Computed values

When wurtzite AlN [P63mc] is calculated with DFT (PBE), the mean atomic volume is 10.6 Å3/atom. In the lab, AlN (P63mc) shows a volume of 10.43 Å³/atom (diffraction).
When orthorhombic perovskite BaTiO3 is calculated with SCAN, the mean atomic volume is 13.0 Å3/atom. Measurements on BaTiO3 (Amm2) find a volume of 12.87 Å³/atom (diffraction).
When Li2TiTeO6 [R3] (lattice fixed to that of Li2ZrTeO6) is calculated with hybrid DFT (HSE06), the calculated energy band gap is 3.57 eV. Experimentally, unstrained Li2TiTeO6 (Pnn2) has a band gap of 3.67 eV.
We ran rigid-ion Morse (force field) on ordered Mg0.5Zn0.5O [R-3m] ((0001)-plane biaxial strain: -1.5%) and found that its mean atomic volume is 9.1 Å3/atom.
When LiSbCr4O8 [Imm2] is calculated with SevenNet-0 (machine-learned potential) (remark: doubtful), the compression modulus is 134 GPa.
We ran PW91 on BaSrZrTiO6 [Pmm2] and found that its calculated energy band gap is 2.44 eV.
We ran DFT (PBEsol) on HfTa3Si4 [Pm] and found that its mean atomic volume is 15.5 Å3/atom.
When KBiRu2O6 [Imm2] is calculated with vdW-DF-C09, the DOS near EF (about ±0.2 eV) is 0.612 states/eV per atom, the spin polarization around the Fermi energy is -18.07 % and the highest spin magnetic moment among all atomic sites is 1.013 μB.
We ran DFT (PBE) on La2MgIn9 [P-3m1] (+3% biaxial strain in the (0001) plane) and found that its DOS near EF (about ±0.4 eV) is 0.586 states/eV per atom and its direction-averaged in-plane stress σip (positive for tension) is 2.451 GPa.
We ran DFT (PBEsol) on Fe2PtNi9 [P4/mmm] and found that its DOS near EF (about ±0.4 eV) is 1.034 states/eV per atom, its spin polarization around the Fermi energy is -53.19 % and its highest spin magnetic moment among all atomic sites is 2.829 μB.
We ran DFT (LDA) on antiperovskite La3InN and found that its DOS near EF (about ±0.2 eV) is 0.527 states/eV per atom.
When La2AlGaO6 [R-3] (at a pressure of 5 GPa) is calculated with DFT (PBEsol), the calculated energy band gap is 4.34 eV.
We ran DFT (PBE) on Tl3I2Br [P-6m2] and found that its enthalpy of formation is -0.82 eV per atom.
We ran DFT (PBEsol) on WCrO6 [P4/mbm] and found that its volumetric mass density is 5.656 g/cm³, its mean NN distance is 1.839 Å, its length of lattice vector a is 5.135 Å, its cell parameter along the c axis is 7.389 Å and its ⟨d⟩ from the Cr site to its 6 NNs is 1.811 Å.
When MgAl2O4 [R3m] is calculated with revPBE, the hole effective mass (harmonic mean over directions) is 2.031 mₑ.
When ordered W0.25Mo0.75Te2 [Imm2] (-1% uniaxial deformation along [100]) is calculated with rev-vdW-DF2, the length of lattice vector a is 3.500 Å, the lattice constant b is 28.20 Å, the cell parameter along the c axis is 6.134 Å, the volumetric mass density is 8.189 g/cm³, the mean NN distance is 2.728 Å and the minimum first-shell distance around W is 2.732 Å.